DFT results

Crystal & Space group & System & experimental value & Functional & Result \\
\hline
Ag3P11 & Cm & +1% biaxial strain in the (100) plane & - & DFT-PBEsol & median energy of the optical transitions 3.537 eV; energy relative to the unstrained cell 1.429 meV/atom; mean in-plane stress, positive in tension 1.201 GPa \\
Au4Ti & I4/m, no. 87 & +1.5% [110] uniaxial strain & unstrained Au4Ti (I4/m): a = 6.46, c = 3.976 Å (X-ray diffraction) & DFT-r2SCAN & lattice constant c 3.927 Å; density 16.32 g/cm³; mean distance to the nearest neighbour 2.801 Å; shortest distance from Au to its first shell of neighbours 2.794 Å; longest distance from Au to its first shell of neighbours 3.091 Å; mean transverse strain -0.598 % \\